Q: What does r2SCAN meta-GGA give for InGaAlAs3 (P3m1)?
A: The cell parameter a is 4.113 angstrom, the c is 10.09 angstrom, the D_calc is 4.898 g/cm³ and the average nearest-neighbor distance is 2.480 angstrom.

Q: What does r2SCAN meta-GGA give for Li2HgSnSSe3 (Cm)?
A: The conduction-band effective mass is 0.18 m_e.

Task: estimate the vdW-DF result for CaMgMo2N6 (P1) (+1% biaxial strain in the (010) plane).
Answer: conduction-band effective mass 0.76 m_e

Task: estimate the SOGGA result for Ni2AuAl4 (R-3m) (on the lattice of Ni2CuAl4).
Answer: electronic density of states near the Fermi level (within about 0.2 eV) 0.452 states/eV per atom

Q: What does HSE06 hybrid DFT give for Bi3SbV4O16 (P2) (-1.6% biaxial strain in the (100) plane)?
A: The computed lowest direct bandgap is 2.985 eV.

Q: What does WC give for CuTlTe2 (P-4m2)?
A: The mean atomic volume is 31.6 Å³/atom.

Task: estimate the DFT-LDA result for IrCo2 (P-3m1) (+1.6% biaxial strain in the (0001) plane).
Answer: net magnetic moment μ 0.00 μ_B/atom

Q: What does HSE03 give for InTe (Fm-3m)?
A: The computed energy gap is 0.00 eV.
In experiments on InTe (I4/mcm), the band gap is 0.22 eV (polycrystal, optical absorption).

Q: What does HSE06 hybrid DFT give for Ba3HfSnO7 (I4mm)?
A: The computed energy gap is 4.53 eV.

Q: What does WC give for Ta3WTi2C6 (P-3m1)?
A: The computed energy gap is 0.00 eV.

Task: estimate the DFT (PBEsol) result for MnO2 (Pnnm) (+1.5% biaxial strain in the (001) plane).
Answer: electronic density of states near the Fermi level (within about 0.2 eV) 0.262 states/eV per atom, highest spin magnetic moment among all atomic sites 2.429 μB, E_strained − E_unstrained 5.194 meV per atom and avg. in-plane stress (+ = tension) 6.338 GPa
In the lab, unstrained MnO2 (rutile, P42/mnm) shows an ordered moment of 2.34 μB (for Mn, neutron scattering).

Q: What does r2SCAN+rVV10 give for ordered PbS0.75Se0.25 (Amm2)?
A: The conduction-band effective mass is 0.24 m_e.

Q: What does HSE06 hybrid DFT give for HfVMoGa4 (I-4m2)?
A: The mean atomic volume is 15.5 Å³/atom.

Task: estimate the vdW-DF-cx result for CsRb2AsO4 (I-42m).
Answer: mean atomic volume 22.0 Å³/atom

Task: estimate the MACE-MPA-0 (machine-learned potential) result for Ir3Sn4 (R-3m) (remark: without LO-TO splitting).
Answer: highest optical phonon frequency at Γ 166 cm-1

Task: estimate the r2SCAN meta-GGA result for Cr7Ge (Pm-3) (-1% biaxial strain in the (111) plane) (remark: doubtful).
Answer: average nearest-neighbor distance 2.297 angstrom and shortest center-to-vertex distance in the Cr coordination polyhedron 2.225 angstrom

Task: estimate the r2SCAN+rVV10 result for a two-dimensional structure of BiSbSe3.
Answer: conduction-band effective mass 0.13 m_e

Q: What does HSE06+D3 give for MoF6 (P-31m) (remark: doubtful: two programs disagree under rev-vdW-DF2)?
A: The mean atomic volume is 15.2 Å³/atom.
As measured, MoF6 (Pnma) has a volume of 14.16 Å³/atom (diffraction).

Task: estimate the DFT-LDA result for RbZn4As3 (P4/mmm) (remark: without LO-TO splitting).
Answer: highest optical phonon frequency at Γ 233 cm-1

Q: What does PET-OMat-S (machine-learned potential) give for Ni4SiGe (Pmn21)?
A: The formation energy is -0.42 eV/atom.

Q: What does N12 give for Ba2SrAl2As4 (C2/m)?
A: The formation energy is -0.81 eV/atom.

Q: What does r2SCAN meta-GGA give for CoPtCu5 (R3m) (+1.2% biaxial strain in the (0001) plane)?
A: The lattice strain Δd/d_0 of the (0001) planes is -0.857 %.

Task: estimate the PET-OMat-S (machine-learned potential) result for ordered Nb2W2.5Mo0.5 (P4/mmm).
Answer: formation energy -0.03 eV/atom

Task: estimate the SevenNet-0 (machine-learned potential) result for MnPt6In (P4/mmm).
Answer: formation energy -0.35 eV/atom